Benchmark for C5H4Br2OS2 (C2/c)

### Volume
| source | value | notes |
|---|---|---|
| SevenNet-0+D3(BJ) (machine-learned potential) | 14.47 Å³/atom | calculated |
| r2SCAN+D4 | 14.99 Å³/atom | calculated |
| r2SCAN+D3(BJ)-ATM | 15 Å³/atom | calculated |
| rVV10 | 14.7 Å³/atom | calculated |
| HSE06+D3(BJ) | 14.84 Å³/atom | calculated |
| MACE-MPA-0+D3(BJ) (machine-learned potential) | 15.75 Å³/atom | calculated |
| r2SCAN+D3(BJ) | 14.84 Å³/atom | calculated |
| lab | 15.00 Å³/atom | 100 K, diffraction |